- WMo2VTe8 [#6]: PBE+D3(BJ) volume 24 Å³/atom
- Hf2SSe3 [#156], (0001) plane strained biaxially by +2%: PBE+D3(BJ) volume 24 Å³/atom
- VWO5 [#107]: GGA-PBEsol volume 16 Å³/atom
- orthorhombic NiGe: MACE-MPA-0 (machine-learned potential) volume 14 Å³/atom; vs observed: volume = 13.40 Å³/atom (diffraction)